Mg2SnSiN4 (I-4), at 8 GPa; PET-OMat-S+D3(BJ) (machine-learned potential); mean atomic volume: 11.6 Å3/atom
R-Nb2O5 (C2/m); PBEsol; mean atomic volume: 13.8 Å3/atom [observed: volume 14.64 Å³/atom (diffraction)]
FeNiB (Ima2), +3.6% isotropic strain within the (001) plane; PBE; mean atomic volume: 9.4 Å3/atom
TaNb3As2P2 (Cm); PBE; mean atomic volume: 16.8 Å3/atom